Computed values

SiO2 [C2/c]; Tersoff (force field); cell volume per atom: 16.0 Å^3/atom [measured: volume 17.22 Å³/atom (diffraction)]
Pb2OS [P-4m2, tetragonal]; rev-vdW-DF2; cell volume per atom: 22.7 Å^3/atom